Calculated properties

radium zirconium oxide (RaZrO3) in Pm-3m, No. 221 by DFT (r2SCAN) (remark: without LO-TO splitting) → top optical phonon 452 cm-1
PON in Cc, No. 9 by hybrid DFT (HSE06) (remark: without LO-TO splitting) → top optical phonon 1339 cm-1
NaICl4 in I4/mcm by r2SCAN+rVV10 (remark: without LO-TO splitting) → top optical phonon 281 cm-1
lithium copper aluminum antimonide (Li2CuAlSb2) in P-4m2, No. 115 by hybrid DFT (HSE06) (remark: without LO-TO splitting) → top optical phonon 345 cm-1
LuNbO4 in I41/amd by DFT (r2SCAN) (remark: without LO-TO splitting) → top optical phonon 917 cm-1
sodium barium iron hydride (NaBaFeH7) in C2221, No. 20 by DFT (r2SCAN) (remark: without LO-TO splitting) → top optical phonon 1989 cm-1
alpha-SnS in Pnma by r2SCAN+rVV10 (remark: without LO-TO splitting) → top optical phonon 292 cm-1
NaPb2IO6 in Fm-3m, No. 225 by hybrid DFT (HSE06) (remark: without LO-TO splitting) → top optical phonon 784 cm-1
calcium thorium phosphide (CaThP2) in R-3m, No. 166 by r2SCAN+rVV10 (remark: without LO-TO splitting) → top optical phonon 289 cm-1
LaSeCl in Pnma by r2SCAN+rVV10 (remark: without LO-TO splitting) → top optical phonon 240 cm-1
CsTi2O3F3 in F-43m, No. 216 by hybrid DFT (HSE06) (remark: without LO-TO splitting) → top optical phonon 840 cm-1
Ag4CuI4Br in I-4, No. 82 by r2SCAN+rVV10 (remark: without LO-TO splitting) → top optical phonon 145 cm-1
lithium titanium tungsten oxide (Li2TiWO6) in R3, No. 146 by DFT (PBEsol) (remark: without LO-TO splitting) → top optical phonon 903 cm-1
potassium sodium telluride (KNaTe) in Pnma, No. 62 by r2SCAN+rVV10 (remark: without LO-TO splitting) → top optical phonon 180 cm-1
Lu2Si2O7 in Fd-3m, No. 227 by DFT (r2SCAN) (remark: without LO-TO splitting) → top optical phonon 808 cm-1
sodium magnesium tantalum oxide (Na3Mg2TaO6) in C2/m, No. 12 by DFT (r2SCAN) (remark: without LO-TO splitting) → top optical phonon 711 cm-1
scheelite-type HfSiO4 by DFT (r2SCAN) (remark: without LO-TO splitting) → top optical phonon 900 cm-1; vs measured: HfSiO4 (I41/amd): highest zone-centre phonon = 1018 cm⁻¹ (Raman spectroscopy)
CdSbSe2I in R3m by DFT (r2SCAN) (remark: without LO-TO splitting) → top optical phonon 194 cm-1
sellaite (MgF2) by DFT (r2SCAN) (remark: without LO-TO splitting) → top optical phonon 517 cm-1; vs measured: highest zone-centre phonon = 515 cm⁻¹ (polarized Raman scattering at room temperature)
lithium beryllium fluoride (Li2BeF4) in I-42m, No. 121 by DFT (r2SCAN) (remark: without LO-TO splitting) → top optical phonon 811 cm-1
NaCuTe in P4/nmm by r2SCAN+rVV10 (remark: without LO-TO splitting) → top optical phonon 174 cm-1
ZnSe2S in Ama2, No. 40 by DFT (r2SCAN) (remark: without LO-TO splitting) → top optical phonon 345 cm-1
LiBO2 in P21/c, No. 14 by r2SCAN+rVV10 (remark: without LO-TO splitting) → top optical phonon 1490 cm-1
LiScMg2Sn2 in P-4m2 by DFT (r2SCAN) (remark: without LO-TO splitting) → top optical phonon 306 cm-1